Calculated properties

At the r2SCAN level, SrPt<sub>2</sub>Cd<sub>3</sub> (space group P6/mmm, #191) (spin polarization neglected) shows a cell volume per atom of 22.0 A^3/atom. At the r2SCAN+rVV10 level, ScAlN2 (space group P3m1) shows a cell volume per atom of 12.3 A^3/atom. At the HSE06 level, KBeSb (space group P4/nmm, #129) shows a cell volume per atom of 25.7 A^3/atom. At the HSE06 level, Li<sub>3</sub>AgS<sub>2</sub> (space group Ibam, #72) shows a cell volume per atom of 17.3 A^3/atom. According to r2SCAN, Ac<sub>3</sub>Te<sub>4</sub> (space group I-43d, #220) has a cell volume per atom of 35.8 A^3/atom. According to PBEsol, Pd<sub>3</sub>HgPbS<sub>2</sub> (space group R-3m, #166) has a cell volume per atom of 19.5 A^3/atom. At the r2SCAN+rVV10 level, RuSi<sub>4</sub>P<sub>4</sub> (space group P1, #1) shows a cell volume per atom of 16.7 A^3/atom. Measurements on LiBa2OsO6 (Fm-3m) find a volume of 13.31 Å³/atom (diffraction). According to r2SCAN, double perovskite LiBa<sub>2</sub>OsO<sub>6</sub> has a cell volume per atom of 13.3 A^3/atom. According to r2SCAN, CaPt<sub>2</sub>Si (space group I4/mcm, #140) has a cell volume per atom of 18.3 A^3/atom. According to PBEsol, Ca2AuGe (space group Amm2) has a cell volume per atom of 23.9 A^3/atom. In the lab, SnS (Fm-3m) shows a volume of 24.39 Å³/atom (diffraction). According to vdW-DF-cx, NaCl-type tin(II) sulfide has a cell volume per atom of 23.9 A^3/atom. At the r2SCAN level, HfMoRe (space group Imma, #74) shows a cell volume per atom of 17.5 A^3/atom. According to PBEsol, Th3PbSb2 (space group P-3m1) has a cell volume per atom of 31.7 A^3/atom. According to PBEsol, Ho<sub>2</sub>ZnTiO<sub>6</sub> (space group P2<sub>1</sub>/m, #11) has a cell volume per atom of 11.1 A^3/atom. At the rev-vdW-DF2 level, Cs2CuInCl6 (space group R3m) shows a cell volume per atom of 28.7 A^3/atom. According to LDA, Cs<sub>2</sub>PdSn<sub>6</sub> (space group P-62m, #189) has a cell volume per atom of 34.0 A^3/atom.